- alpha′-Ag3In (Pm-3m), -1% biaxial strain in the (001) plane: MACE-MPA-0 (machine-learned potential) volume per atom 18.9 A^3/atom; vs observed: unstrained Ag3In (Pm-3m): volume 17.79 Å³/atom (diffraction)
- TiZrMo2N4 (P4mm): r2SCAN volume per atom 10.4 A^3/atom
- bcc elemental lithium, P = 2 GPa: MEAM (force field) volume per atom 18.8 A^3/atom; vs observed: Li (Im-3m) at ambient pressure: volume 21.61 Å³/atom (293 K, diffraction)
- cubic cadmium(II) selenide (F-43m), P = 4 GPa: Stillinger-Weber (force field) volume per atom 25.9 A^3/atom; vs observed: CdSe (P63mc) at ambient pressure: volume 28.05 Å³/atom (diffraction)
- MoHfN2 (P-6m2): SevenNet-l3i5 (machine-learned potential) volume per atom 11.0 A^3/atom
- half-Heusler TiCoSb (F-43m), at 4 GPa: AM05 volume per atom 16.0 A^3/atom
- Al3N2P (P3m1): r2SCAN volume per atom 13.3 A^3/atom
- B2 PdMg: PBEsol volume per atom 15.5 A^3/atom; vs observed: volume 15.19 Å³/atom (diffraction)
- antifluorite dirubidium selenide (Fm-3m): PBEsol volume per atom 41.8 A^3/atom; vs observed: volume 42.97 Å³/atom (diffraction)
- cobalt arsenide sulfide (CoAsS) (P213): LDA volume per atom 13.6 A^3/atom; vs observed: CoAsS (Pca21): volume 14.51 Å³/atom (diffraction)
- elemental rhodium (Rh): PBEsol volume per atom 13.5 A^3/atom; vs observed: volume 13.75 Å³/atom (diffraction)
- HfSeTe (R3m): LDA volume per atom 25.9 A^3/atom
- alpha-lithium aluminium oxide, (11-20)-plane biaxial strain: +0.8%: PBEsol volume per atom 8.2 A^3/atom; vs observed: unstrained LiAlO2 (P41212): volume 10.52 Å³/atom (diffraction)
- NbNaS2 (P63/mmc): PBEsol volume per atom 17.5 A^3/atom; vs observed: volume 17.81 Å³/atom (diffraction)
- Al4Co (I4/m): MACE-MPA-0 (machine-learned potential) volume per atom 14.0 A^3/atom
- Ag4Mg4SbAs3 (P-43m): PET-OMAD-S (machine-learned potential) volume per atom 20.6 A^3/atom
- ZnCdTe2 (P-4m2): PBEsol volume per atom 31.0 A^3/atom
- beta-trilithium antimonide, P = 4.5 GPa: SCAN volume per atom 15.7 A^3/atom; vs observed: Li3Sb (Fm-3m) at ambient pressure: volume 17.75 Å³/atom (diffraction)
- epsilon-TiH2 (I4/mmm): PBE volume per atom 7.2 A^3/atom; vs observed: volume 7.25 Å³/atom (diffraction)
- plumbous fluoride (PbF2) (Fm-3m): PBEsol volume per atom 17.1 A^3/atom; vs observed: volume 17.46 Å³/atom (diffraction)
- C15 Zn2Hf (Fd-3m), (001)-plane biaxial strain: +0.8%: LDA volume per atom 15.1 A^3/atom; vs observed: unstrained Zn2Hf (Fd-3m): volume 16.34 Å³/atom (diffraction)
- L12 AuAg3: PBEsol volume per atom 16.7 A^3/atom
- AuGa2 (Fm-3m): PBE volume per atom 19.9 A^3/atom; vs observed: volume 18.57 Å³/atom (diffraction)
- Mg2HgS3 (P3m1): PBEsol volume per atom 23.5 A^3/atom
- rock-salt lead monotelluride: PBEsol volume per atom 33.4 A^3/atom; vs observed: volume 33.60 Å³/atom (diffraction)
- rock-salt barium monotelluride, (110)-plane biaxial strain: +1%: PBE+D3(BJ) volume per atom 43.0 A^3/atom; vs observed: unstrained BaTe (Fm-3m): volume 42.62 Å³/atom (diffraction)
- dolomite CaMgC2O6 (R-3), at 3 GPa: PET-MAD-S 1.6 (machine-learned potential) volume per atom 10.3 A^3/atom; vs observed: CaMgC2O6 (R-3) at ambient pressure: volume 10.67 Å³/atom (297 K, diffraction)
- rock-salt TiN (Fm-3m), at 7.5 GPa: GFN1-xTB (tight binding) volume per atom 8.9 A^3/atom; vs observed: TiN (Fm-3m) at ambient pressure: volume 9.49 Å³/atom (diffraction)
- rock-salt strontium monosulfide: PBEsol volume per atom 26.6 A^3/atom; vs observed: volume 27.27 Å³/atom (diffraction)
- Al2AgTi (I-4m2): PET-OMat-S (machine-learned potential) volume per atom 16.5 A^3/atom
- B2 AgMg, (110)-plane biaxial strain: +2.4%: PBEsol volume per atom 18.3 A^3/atom; vs observed: unstrained AgMg (Pm-3m): volume 18.00 Å³/atom (diffraction)
- AlGa2InP4 (P-4m2): PBEsol volume per atom 21.4 A^3/atom